Simulation summary

Sr16PbBi7PtSc7O48 in P-1 was studied in r²SCANh, where its calculated band gap E_g equals 2.03 eV.
Within hybrid DFT (HSE06), LuCs3H6 in P-1 is found to have a calculated band gap E_g of 3.89 eV.
Zn8Be8Ge15RuN32 in P-4 was studied in B3LYP, where its calculated band gap E_g equals 2.93 eV.
CoSr2N2 in I4/mmm was studied in DFT (r2SCAN), where its calculated band gap E_g equals 0.70 eV.
BeMgS2 in I-42d was studied in DD-r²SCANH, where its calculated band gap E_g equals 5.00 eV.
Within r²SCAN+rVV10, Ga18In16MnSiAs36 in Pm is found to have a calculated band gap E_g of 0.35 eV.
Within hybrid DFT (HSE06), ErNaSiO4 in Pnma (remark: 4f levels left out) is found to have a calculated band gap E_g of 6.07 eV.
Mo14V14O76Te in P1 was studied in r²SCAN+rVV10, where its calculated band gap E_g equals 0.32 eV.
Cs2MgI4 in I4/mmm was studied in hybrid DFT (HSE06), where its calculated band gap E_g equals 3.56 eV.
Within DFT (r2SCAN), Ta2CuS4 in Pmn21 is found to have a calculated band gap E_g of 0.00 eV.
Within hybrid DFT (HSE06), PbZn(BO3)2 in P21/c is found to have a calculated band gap E_g of 2.53 eV.
AlInCdGeP4 in Pc was studied in hybrid DFT (HSE06), where its calculated band gap E_g equals 2.10 eV.
Nb3Si5As in C2 was studied in hybrid DFT (HSE06), where its calculated band gap E_g equals 0.00 eV.
Within hybrid DFT (HSE06), ZnSr2TeO6 in P21/c is found to have a calculated band gap E_g of 3.50 eV. When ZnSr2TeO6 (C2/m) is measured, the band gap is 4.14 eV (powder, 298 K, diffuse reflectance).
YS2 in P21/c was studied in hybrid DFT (HSE06), where its calculated band gap E_g equals 1.13 eV.
Within hybrid DFT (HSE06), BaGeSiO5 in P21/m is found to have a calculated band gap E_g of 5.69 eV.
Within DFT (r2SCAN), IrAl in P213 is found to have a calculated band gap E_g of 0.00 eV.
Within hybrid DFT (HSE06), Ba3Ge8Si4O27 in C2 is found to have a calculated band gap E_g of 5.54 eV.
orthorhombic SnSrO3 in Pnma was studied in G0W0 with spin-orbit coupling, where its calculated band gap E_g equals 4.09 eV. In experiments on it, the band gap is 3.93 eV.
Nd28C2O41 in P-3 was studied in hybrid DFT (HSE06) (remark: 4f levels left out), where its calculated band gap E_g equals 5.07 eV.
Within hybrid DFT (HSE06), NaAcCrTcO6 in Cm is found to have a calculated band gap E_g of 1.11 eV.
Y3IrGe2 in Cmcm was studied in DFT (r2SCAN), where its calculated band gap E_g equals 0.00 eV.
V4CrAl4Ga2SiO24 in P1 was studied in hybrid DFT (HSE06), where its calculated band gap E_g equals 2.63 eV.
Within hybrid DFT (HSE06), tetragonal As2O5 is found to have a calculated band gap E_g of 3.73 eV.
OsSi2P4 in P1 was studied in an optimally tuned hybrid with spin-orbit coupling, where its calculated band gap E_g equals 1.28 eV.
Within DFT-PBEsol, CaLa6ThC10 in P2/m is found to have a calculated band gap E_g of 0.00 eV.
Within G0W0 with spin-orbit coupling, Mg3Zn8SnTe12 in P1 is found to have a calculated band gap E_g of 1.64 eV.
Within hybrid DFT (HSE06), Li3Cd2Zn2NbS8 in P-4 is found to have a calculated band gap E_g of 2.24 eV.
Within hybrid DFT (HSE06), La2Mo2O9 in P1 is found to have a calculated band gap E_g of 4.26 eV.
ZrCa6O8 in Fm-3m was studied in hybrid DFT (HSE06), where its calculated band gap E_g equals 5.76 eV.
Cd3MgTe4 in R3m was studied in hybrid DFT (HSE06), where its calculated band gap E_g equals 1.79 eV.
Within hybrid DFT (HSE06), Al4MgGeN6 in P21 is found to have a calculated band gap E_g of 4.77 eV.